First-principles data

When vanadium replacing Nb in Nb3S4 (P6_3/m, No. 176) (1 in every 12 substituted) is calculated with DFT (LDA), the electronic density of states near the Fermi level (within about 0.4 eV) is 0.459 states/eV per atom.

We ran DFT (LDA) on the (010) surface of InAl4PAs4 (Cm) (8.1 Å film) and found that its calculated lowest direct bandgap is 1.466 eV.

We ran vdW-DF-cx on the Au_Pt defect in RhPt2ZnO6 (Cmmm, No. 65) (1 in every 6 substituted) and found that its electronic density of states near the Fermi level (within about 0.4 eV) is 0.332 states/eV per atom.

When Ta2WSe2Te4 (P3m1) is calculated with rVV10, the electronic density of states near the Fermi level (within about 0.4 eV) is 0.602 states/eV per atom.

We ran DFT-HSE06 on the v_Bi^{0} defect (site 2 of 2) in TiBi2FeO6 (R3, No. 146) (30-atom host supercell, chemical potentials taken from the elemental phases) (remark: doubtful) and found that its E_form is 0.63 eV.

We ran DFT-PBEsol on Sc3RhCo2 (P4/mmm, No. 123) and found that its C33 is 233.7 GPa, its C44 is 57.22 GPa, its maximum local spin moment is 0.321 Bohr magnetons, its ν_VRH is 0.302, its v_L (polycrystal) is 5.791 km s⁻¹ and its transverse sound velocity v_t of the polycrystalline aggregate is 3.085 km s⁻¹.

We ran DFT-HSE06 on the Ni_Cu defect in Ag3Cu2 (I4/mmm, No. 139) (1 in every 10 substituted) and found that its electronic density of states near the Fermi level (within about 0.4 eV) is 0.225 states/eV per atom.

We ran r2SCAN+rVV10 on Cd substituting for Cu (6-fold site) in CuFeSe2 (P-42m) (1 in 8) and found that its total spin magnetic moment of the cell is 0.999 Bohr magnetons and its maximum local spin moment is 3.470 Bohr magnetons.

When a neutral H interstitial in Ta4CN (C2/m) (36-atom cell) is calculated with r2SCAN+D3(BJ)-ATM, the electronic density of states near the Fermi level (within about 0.4 eV) is 0.361 states/eV per atom.

When the Ti_Nb defect in Nb2Ge (I4/mcm, No. 140) (1 in every 16 substituted) is calculated with HSEsol, the electronic density of states near the Fermi level (within about 0.4 eV) is 0.524 states/eV per atom.

We ran DFT (LDA) on Pt substituting for Sn in Ag2ZnSnS4 (I-42m) (1 in 4) (remark: doubtful: it includes the strain energy of another functional's geometry) and found that its substitution energy is 2.02 eV.

In the lab, CdGeO3 (C2/c) shows a volume of 13.41 Å³/atom (diffraction). We ran DFT-HSE06 on perovskite-type cadmium metagermanate and found that its cell volume per atom is 10.2 A^3/atom.

We ran MACE-MPA-0 (machine-learned potential) on the Ga_B^{0} defect in a sheet of GaBNP (32-atom host supercell, chemical potentials taken from the elemental phases) and found that its E_form is 0.72 eV.

We ran DFT-PBEsol on Cd5SSeTe3 (Cm) and found that its compression modulus is 46 GPa.

When the v_O^{0} defect (next to 1 Fe) in Sr2FeO3F (I4mm, No. 107) (28 atoms per supercell) is calculated with DFT-r2SCAN, the total spin magnetic moment of the cell is 0.000 Bohr magnetons and the maximum local spin moment is 3.789 Bohr magnetons.

When the Fe_In defect in corundum-type diindium trisulfide (1 in every 16 substituted) is calculated with r2SCAN+rVV10 (remark: doubtful: it includes the strain energy of another functional's geometry), the substitution energy is 1.23 eV.

We ran HLE17 on the B_i^{0} defect in TiAg2Cu3Al4 (Cm, No. 8) (30 atoms per supercell) and found that its electronic density of states near the Fermi level (within about 0.4 eV) is 0.486 states/eV per atom.

When the (001) surface of MoRh2 (Pnma) (4.1 Å film) is calculated with r2SCAN+SOC (remark: doubtful: it includes the strain energy of another functional's geometry), the surface energy is 2.84 J/m^2.

When a (100) slab of BaAu2InSn (about 9 Å thick, with platinum in place of the outermost gold) is calculated with DFT-PBEsol, the ⟨d_NN⟩ is 2.809 Å, the vertical distance between the top and bottom atoms is 7.260 Å and the minimum distance d_min from a substitution site to any atom in the rest of the slab is 2.596 Å.

When the Cu_Ir defect in Mg4IrZn (I4/mcm, No. 140) (1 in every 8 substituted) is calculated with DFT-PBEsol, the substitution energy is 1.05 eV.

We ran DFT-PBEsol on the Mg_i^{0} defect in Ca5Mg (P-62m, No. 189) (36 atoms per supercell) and found that its electronic density of states near the Fermi level (within about 0.4 eV) is 1.178 states/eV per atom.

We ran DFT-HSE06 on Ta2TiO6(0 0 1) (P4_2/mnm, No. 136) (d_slab = 13.3 Å) and found that its magnetic moment per atom is 0.07 μ_B/atom.

When the Y_Co^{0} defect in YTaCo4B4 (P4/mmm, No. 123) (40 atoms per supercell) is calculated with mBEEF, the electronic density of states near the Fermi level (within about 0.4 eV) is 0.498 states/eV per atom.

We ran DFT (LDA) on the Te_Se defect (site 2 of 5) in ordered NbMoS1.5Se2.5 (P3m1, No. 156) (1 in every 15 substituted) (remark: doubtful: it includes the strain energy of another functional's geometry) and found that its substitution energy is 0.69 eV.